DFT results

Experiment gives In0.5Al0.5N (alloy, wurtzite, P63mc) an optical gap of 2.56 eV (film, sputtered on sapphire, degenerate n-type 10^20-10^21 cm-3, Burstein-Moss shifted). We ran PBEsol on trigonal ordered In0.5Al0.5N in P3m1 (uniaxial strain ε = -1.5% along [0001]) and found that its calculated minimum direct band gap is 0.728 eV.

We ran PBE on rhombohedral ordered Si0.5Ge0.5 in R-3m (uniaxial strain ε = -1% along [11-20]) and found that its volume per atom is 22 Å3/atom.

When cubic I3PbRb in Pm-3m (P = 2 GPa) is calculated with LDA, the volume per atom is 42 Å3/atom.

We ran LDA on hexagonal SeTeTi in P-6m2 (using the MoSeTe cell parameters) and found that its calculated band-gap energy is 0.0 eV.

When tetragonal CdGe3S2Te2 in P4/mmm is calculated with PBE, the volume per atom is 24 Å3/atom.

We ran PBE+D3(BJ) on rhombohedral ordered MgSn0.5Ge0.5O3 in R3 (biaxially strained by +2% in the (11-20) plane, cell otherwise fixed) and found that its m_e* is 0.30 m₀.

When tetragonal ordered PbZr0.5Ti0.5O3 in P4/mmm is calculated with PBE, the E_f is -2.4 eV atom⁻¹.

We ran PBEsol on orthorhombic Br2Cr2OSe in Pmm2 and found that its net spin moment is 1.0 Bohr magnetons per atom.

We ran r²SCAN on orthorhombic N6Nb2Ti3V in Amm2 and found that its lattice parameter a is 5.280 Å, its length of lattice vector b is 2.923 Å, its length of lattice vector c is 15.17 Å, its calculated density is 6.586 g/cm3 and its mean distance to the closest neighbouring atom is 2.122 Å.

We ran PBEsol on NaTiAs in P4/nmm (on the lattice of NaMnAs) and found that its mean distance to the closest neighbouring atom is 2.667 Å and its mean bond length between the Ti site and its 4 nearest neighbours is 2.551 Å.

We ran LDA on monoclinic ordered PtS0.5Se0.5Te in Pm (biaxial ε_∥ = -1%, (001) plane) and found that its density of states within about 0.2 eV of the Fermi energy is 0.332 states/eV per atom.

We ran WC on trigonal O8Si3Zr in P3 (P = 1.5 GPa) (remark: doubtful) and found that its orientationally averaged effective hole mass (harmonic average) is 2.401 m₀.

We ran SCAN on W2AuAl5 in P4/mmm (at 15 GPa) and found that its density of states within about 0.2 eV of the Fermi energy is 0.152 states/eV per atom.

When GaAl2AsSb2 in Cm is calculated with PBEsol, the orientationally averaged effective hole mass (harmonic average) is 0.141 m₀, the Voigt–Reuss–Hill shear modulus is 32.74 GPa, the E_Hill is 82.75 GPa, the polycrystalline Poisson's ratio ν (Hill average) is 0.264 and the empirically estimated Vickers hardness is 4.944 GPa.

When NaMnZn2F7 in Imma is calculated with PBE+U, the E_f is -2.8 eV atom⁻¹.

Experiment gives Li2CO3 (C2/c) a volume of 9.74 Å³/atom (diffraction). We ran rev-vdW-DF2 on zabuyelite (Li2CO3) in C2/c and found that its volume per atom is 10 Å3/atom.

When monoclinic S2Te2WZr in Pm (uniaxial strain ε = +1.6% along [010]) is calculated with PBE+D3(BJ), the calculated band-gap energy is 0.0 eV.

We ran PBEsol on monoclinic O4Sb2Se in C2/m (P = 6 GPa) and found that its volume per atom is 20 Å3/atom.

When unstrained LaAlO3 (Pm-3m) is measured, the volume is 11.11 Å³/atom (diffraction). We ran PBE on cubic LaAlO3 in Pm-3m (+2% uniaxial strain along [001]) and found that its volume per atom is 11 Å3/atom.

When tetragonal CdSe2Sn in P4/mmm (uniaxial strain ε = +2.4% along [001]) is calculated with r²SCAN (remark: doubtful), the average Fermi velocity is 6.983 10⁵ m/s.

We ran PET-OMat-S (machine-learned potential) on hexagonal AlC2W3 in P63/mmc and found that its Voigt–Reuss–Hill shear modulus is 100.6 GPa, its E_Hill is 263.5 GPa, its c11 is 356.5 GPa, its c12 is 140.1 GPa, its c13 is 190.9 GPa and its c33 is 325.6 GPa.

When trigonal AuCuSn2 in P-3m1 (uniaxial strain ε = -1.5% along [1-100]) is calculated with PBE (remark: doubtful), the energy difference ΔE with respect to the unstrained lattice is 0.388 meV/atom.

When Rh (Fm-3m) is measured, the volume is 13.75 Å³/atom (diffraction). We ran PBE on hexagonal close-packed Rh and found that its volume per atom is 14 Å3/atom.

We ran PBEsol on orthorhombic ordered Ge1.5Si1.5N4 in Imm2 and found that its volume per atom is 9 Å3/atom.